## AuCoP (space group #216)
SCAN+rVV10 results
volume: 15 A^3/atom

## CaAl2O4 (space group P21/m), +2.4% uniaxial strain along [100]
PET-OMat-S (machine-learned potential) results
volume: 11 A^3/atom
experiment: unstrained CaAl2O4 (P21/c): volume = 12.73 Å³/atom (diffraction)

## Sr3Ag2Sn2P4 (space group #164)
HSE06 results
volume: 25 A^3/atom

## In4Al4NAs7 (space group #160)
HISS results
volume: 23 A^3/atom

## Hf3N4 (space group R-3m)
PET-OMAD-S (machine-learned potential) results
volume: 12 A^3/atom
experiment: Hf3N4 (I-43d): volume = 10.75 Å³/atom (diffraction)

## AgAlSiS4 (space group #82), -0.5% isotropic strain within the (001) plane
N12 results
volume: 21 A^3/atom

## MgZn2Se2Te (space group #8)
r2SCAN results
volume: 26 A^3/atom

## AlB2-type ScZn2
r2SCAN results
volume: 17 A^3/atom

## ordered GaP0.4As0.4Sb0.2 (space group #160), under 6 GPa pressure
r2SCAN results
volume: 21 A^3/atom

## Cd6Si2N (space group #225)
r²SCAN-L results
volume: 20 A^3/atom

## ordered Cd0.5Hg0.5Se (space group #122)
PBEsol+D3(BJ) results
volume: 28 A^3/atom

## ordered Hf0.5Ti0.5S2 (space group #31)
LDA results
volume: 20 A^3/atom

## Rb2TiCl4Br2 (space group #139), +2.4% isotropic strain within the (001) plane
HSE06 results
volume: 32 A^3/atom

## Ti2ZnSi (space group P4/mmm)
r2SCAN results
volume: 15 A^3/atom

## Y5Co4Cu (space group P4/mmm)
PET-OMat-S (machine-learned potential) results
volume: 19 A^3/atom

## MnCo3Ga2 (space group #10)
MACE-MPA-0 (machine-learned potential) results
volume: 12 A^3/atom

## AlBN2 (space group #160), under 1.5 GPa pressure
LDA results
volume: 8 A^3/atom

## HfV5 (space group P-3m1)
HSE06 results
volume: 15 A^3/atom

## ordered GaP0.5Sb0.5 (space group #160), +2.4% isotropic strain within the (0001) plane
HSE06 results
volume: 25 A^3/atom

## In2GaTeSe2 (space group #156), uniaxially strained by +1.6% along [11-20]
PET-OMAD-S+D3(BJ) (machine-learned potential) results
volume: 28 A^3/atom

## Cu2PtAl3 (space group Cmmm)
HSE06 results
volume: 14 A^3/atom

## La2InGaO6 (space group R-3)
PBE0 results
volume: 13 A^3/atom

## Rb2SrCdAs2 (space group #115)
r2SCAN results
volume: 34 A^3/atom

## CaAg2GeS4 (space group #23)
LDA results
volume: 20 A^3/atom

## ordered In0.25Ga0.75P (space group #160)
HSE06 results
volume: 22 A^3/atom

## YPt2Ge2 (space group #139)
r²SCAN+rVV10 results
volume: 18 A^3/atom

## ScPdAs (space group F-43m)
mBEEF results
volume: 19 A^3/atom

## Ti2In (space group #194)
MS2 results
volume: 18 A^3/atom

## Mg2NiAu4 (space group #139)
TM results
volume: 17 A^3/atom

## HgSbOSe (space group #5)
PBEsol results
volume: 21 A^3/atom

## HfPdCu (space group #107)
r2SCAN results
volume: 16 A^3/atom

## cobalt monoboride (CoB) (space group #62), +0.8% isotropic strain within the (001) plane
HISS results
volume: 7 A^3/atom
experiment: unstrained CoB (Pnma): volume = 7.86 Å³/atom (diffraction)